Simulation summary

When fluorite-type scandium(II) hydride (+3% biaxial strain parallel to (001)) is calculated with GGA-PBEsol, the density of states N(E) averaged over approximately EF ± 0.2 eV is 0.244 states/eV per atom, the average Fermi velocity is 5.486 10⁵ m/s, the strain energy is 8.702 meV/atom and the average in-plane stress (tensile positive) is 5.176 GPa. We ran GGA-PBEsol on AlCu (P4/mmm) (+1.5% biaxial strain parallel to (001)) and found that its calculated band gap Eg is 0.00 eV. In the lab, unstrained AlCu (body-centered orthorhombic) shows a band gap of 0 eV (metallic, no gap). When ordered In₀.₅Ga₀.₅Se (P4/mmm) is calculated with PW91, the E_form is -0.45 eV/atom. When ordered Cd₀.₂₅Zn₀.₇₅O (R3m) (-1.5% biaxial strain parallel to (0001)) is calculated with GGA-PBEsol, the cell parameter a is 3.236 Å, the unit cell dimension c is 33.37 Å, the mass density is 6.134 g/cm3, the average nearest-neighbour interatomic distance is 1.978 Å, the shortest O–X distance (X in the first shell) is 1.931 Å and the distance from oxygen to the furthest atom in its first coordination sphere is 2.186 Å. When BiSbSe₂Te (R3m) is calculated with LDA, the E_form is -0.20 eV/atom. When Li₂Co₃F₈ (R3̄m) is calculated with rev-vdW-DF2, the magnetic moment per atom is 0.69 Bohr magnetons per atom. We ran CHGNet 0.3.0+D3(BJ) (machine-learned potential) on K₁₀N₃I (P6̄m2) (+2.4% axial strain in the [0001] direction) and found that its strain energy is 1.330 meV/atom and its applied uniaxial stress (σ > 0 for tension) is 0.484 GPa. When VHfCN (P4/mmm) (lattice fixed to that of TiHfCN) is calculated with GGA-PBE, the average nearest-neighbour interatomic distance is 2.205 Å and the mean distance between the vanadium site and the 6 closest atoms is 2.235 Å. When scandium pyrosilicate (P2₁/m) (lattice fixed to that of Y₂Si₂O₇) is calculated with GGA-PBEsol, the lowest Γ-point phonon frequency excluding acoustic modes (imaginary reported as negative) is -104.2 cm⁻¹, the average high-frequency dielectric constant is 3.617 and the mean long-wavelength refractive index is 1.902. In experiments on unstrained Sc2Si2O7 (thortveitite, C2/m), the refractive index is 1.756 (single crystal, at 589 nm, least principal value). We ran LDA on RuFe (Cmmm) and found that its cell parameter a is 2.772 Å, its lattice constant b is 4.262 Å, its unit cell dimension c is 4.156 Å, its mass density is 10.61 g/cm3 and its average nearest-neighbour interatomic distance is 2.498 Å. When ordered Hf₀.₅Ti₀.₅O₂ (P4̄m2) (lattice fixed to that of HfSnO₄) is calculated with WC, the calculated band gap Eg is 2.16 eV. Experiment gives Hf0.5Ti0.5O2 (orthorhombic, Pbcn) an optical gap of 3.42 eV (film, as deposited, indirect allowed transition, XPS Hf:Ti 0.48:0.52, optical absorption). We ran vdW-DF-cx on WZrSe₄ (P3m1) and found that its calculated band gap Eg is 0.00 eV. When Sc₂Ni₂Sn (P4/mbm) (+0.75% axial strain in the [001] direction) is calculated with PET-OMAD-S (machine-learned potential), the cell volume per atom is 16.5 Å3/atom. In the lab, unstrained Sc2Ni2Sn (P4/mbm) shows a volume of 17.00 Å³/atom (diffraction). When Cu2TeSe (P3m1) is calculated with GGA-PBE, the E_form is -0.09 eV/atom. When CsKSn2Br6 (P4/mmm) is calculated with SevenNet-l3i5 (machine-learned potential) (remark: without LO-TO splitting), the highest optical phonon frequency at Γ is 147 cm⁻¹. We ran HSE06@PBE on Ge₃Br₂I₄ (P3̄m1) ((0001)-plane biaxial strain: +2%, cell clamped out of plane) and found that its calculated band gap Eg is 1.90 eV. When sodium metagermanate (Cmc2₁) (-3% biaxial strain parallel to (001)) is calculated with r²SCAN, the strain energy is 11.55 meV/atom and the average in-plane stress (tensile positive) is -4.525 GPa. When SrYGaO₄ (I4mm) (at 8 gigapascals) is calculated with HSE06@PBE (remark: doubtful: the pseudopotential, basis or grid may have caused an error), the calculated band gap Eg is 5.54 eV. When BaCu2S3 (Cmcm) (on the lattice of BaFe2S3) is calculated with GGA-PBE, the density of states N(E) averaged over approximately EF ± 0.4 eV is 0.747 states/eV per atom. We ran rev-vdW-DF2 on PbCdTe2 (Cm) and found that its mass density is 7.418 g/cm3, its average nearest-neighbour interatomic distance is 2.985 Å, its cell parameter a is 12.97 Å, its lattice constant b is 4.363 Å, its unit cell dimension c is 4.549 Å and its β angle of the conventional unit cell is 90.07 °. We ran GGA-PBEsol on a two-dimensional (2D) nanosheet of cadmium dichloride and found that its E_vac − E_VBM is 7.90 eV. We ran GGA-PBEsol on ScInAlGaO₆ (R3) (-1.5% biaxial strain parallel to (0001)) (remark: doubtful) and found that its harmonic average of the effective mass of holes over crystal directions is 2.509 m0 and its average in-plane stress (tensile positive) is -6.270 GPa. We ran GGA-PBE on rock-salt columbium carbide and found that its compression modulus is 301 GPa. Measurements on it find a bulk modulus of 281 GPa (powder, synchrotron X-ray diffraction in a diamond anvil cell to 38 GPa). We ran GGA-PBEsol on gallium(III) antimonide (P4/mmm) and found that its cell volume per atom is 23.1 Å3/atom.